DFT results

According to HSE06, P_Se (site 7 of 7) in ordered WSe1.75Te0.25 in P3m1 (1 in 21) (remark: doubtful: the moment doesn't fit the electron count, so bands are partly filled on this k-mesh) has a calculated widest band gap in the vicinity of the Fermi level of 0.231 eV, a calculated energy gap between occupied and unoccupied states of 0.000 eV, a cell spin magnetic moment of 0.778 Bohr magnetons and a largest local magnetic moment (spin contribution) of 0.150 Bohr magnetons.

According to HSE06@PBE, a (11-20)-oriented WZ AsGa surface (12.2 Å film) has a calculated band gap E_g of 1.6 eV. Experiment gives bulk AsGa (phase not stated) a band gap of 1.43 eV (near room temperature).

According to HSE06, Pb_In in ordered In0.5Al0.5P in P-4m2 (1 in 8) has a calculated widest band gap in the vicinity of the Fermi level of 1.010 eV and a calculated energy gap between occupied and unoccupied states of 0.000 eV. Experimentally, In0.5Al0.5P (zincblende random alloy, F-43m) has a smallest direct gap of 2.6 eV (film, low-temperature optical absorption).

According to PBE, C_N (site 1 of 2) in beta-N4Si3 in P63/m (1 in 24) (remark: doubtful: it includes the strain energy of another functional's geometry) has a substitution energy of 3.3 eV.